DFT results

Task: estimate the PBEsol on HSE06 bands with spin–orbit coupling result for Sc3AlN4 (R-3m) (+1% biaxial strain in the (0001) plane).
Answer: electron mobility averaged over all directions at 300 K 654.3 cm² V⁻¹ s⁻¹, average electron mobility μ_e parallel to the strain plane at 300 K 672.4 cm² V⁻¹ s⁻¹, out-of-plane electron mobility at 300 K under in-plane strain 618.2 cm² V⁻¹ s⁻¹, hole mobility μ_h at 300 K (averaged over directions) 416.2 cm² V⁻¹ s⁻¹, mean mobility of holes parallel to the strained plane at 300 K 302.9 cm² V⁻¹ s⁻¹ and hole mobility μ_⊥ at 300 K (perpendicular to the strain plane) 642.8 cm² V⁻¹ s⁻¹

Task: estimate the GGA-PBEsol result for Ba2SrSnSe3S (#6).
Answer: G_VRH 23.86 GPa, Young's modulus E in the Hill approximation 60.51 GPa, Poisson's ratio (Voigt–Reuss–Hill average) 0.268, polycrystalline longitudinal sound velocity 3.865 km s⁻¹ and aggregate shear-wave velocity V_S 2.175 km s⁻¹

Q: What does SevenNet-l3i5 (machine-learned potential) give for Pb2HgSn3S6 (#12)?
A: The min. optical phonon freq. at Γ (imag. as negative) is 28.20 1/cm.

Q: What does HISS give for chalcopyrite AgAlSe2 (#122)?
A: The calculated bandgap is 2.8 eV.
When it is measured, the band gap is 2.55 eV.

Q: What does HSE give for TlSe-type InGaSe2?
A: The mean atomic volume is 26 A^3/atom.

Task: estimate the HSE result for Ba2TaO4 (I4/mmm).
Answer: mean atomic volume 16 A^3/atom

Task: estimate the ωB97X result for ScAl3N4 (#38) (under 10 GPa pressure).
Answer: calculated minimum vertical band gap 9.512 eV

Task: estimate the GGA-PBEsol result for PtAu2Zn (#123) (remark: without LO-TO splitting).
Answer: highest optical phonon frequency at Γ 175 1/cm